Simulation summary

With DFT (PBEsol), we obtain for Ir1 O4 Ru1 (#31) (+2.4% biaxial strain in the (001) plane) an atomic volume of 10.6 A^3/atom. Calculations on AlGa3P2As2 (Cm) with DFT (PBEsol) yield an atomic volume of 21.4 A^3/atom. Calculations on Cl4 Ga1 Li1 (#82) with WC yield an atomic volume of 26.8 A^3/atom. With DFT (PBEsol), we obtain for As1 P1 Ta1 (#13) an atomic volume of 16.7 A^3/atom. Calculations on Sc3S2 (R-3m) with PET-OMAD-S (machine-learned potential) yield an atomic volume of 18.8 A^3/atom. Calculations on HfRh6Ga (P4/mmm) with r2SCAN meta-GGA yield an atomic volume of 14.4 A^3/atom. In experiments on unstrained Bi4Ge3O12 (I-43d), the volume is 15.34 Å³/atom (diffraction). Calculations on Bi4Ge3O12 (I4/mmm) (+4.5% uniaxial strain along [110]) with rev-vdW-DF2 yield an atomic volume of 12.3 A^3/atom. With DFT (PBEsol), we obtain for chalcopyrite MgGeAs2 (+2.4% biaxial strain in the (100) plane) an atomic volume of 25.2 A^3/atom. With LAK, we obtain for D022 NbAl3 an atomic volume of 16.1 A^3/atom. Calculations on As3 Ga4 N1 (#221) with PET-OMat-S (machine-learned potential) yield an atomic volume of 17.5 A^3/atom. With HSE06 hybrid DFT, we obtain for Ir1 V7 (#139) an atomic volume of 13.0 A^3/atom. In experiments on Cu1 Pt7 (Fm-3m), the volume is 14.77 Å³/atom (diffraction). With GFN1-xTB (tight binding), we obtain for Cu1 Pt7 (#225) an atomic volume of 16.8 A^3/atom. With DFT (PBEsol), we obtain for Cr1 Ir3 (#194) an atomic volume of 13.4 A^3/atom. Experimentally, GeS (Pnma) at ambient pressure has a volume of 20.54 Å³/atom (diffraction). With rev-vdW-DF2, we obtain for rock-salt GeS (#225) (at 2 GPa) an atomic volume of 19.2 A^3/atom. With DFT (PBEsol), we obtain for Fe1 Ge2 Rh1 Sr2 (#115) an atomic volume of 22.3 A^3/atom. With DFT-LDA, we obtain for Bi1 Co1 In1 Ni3 (#187) an atomic volume of 13.6 A^3/atom.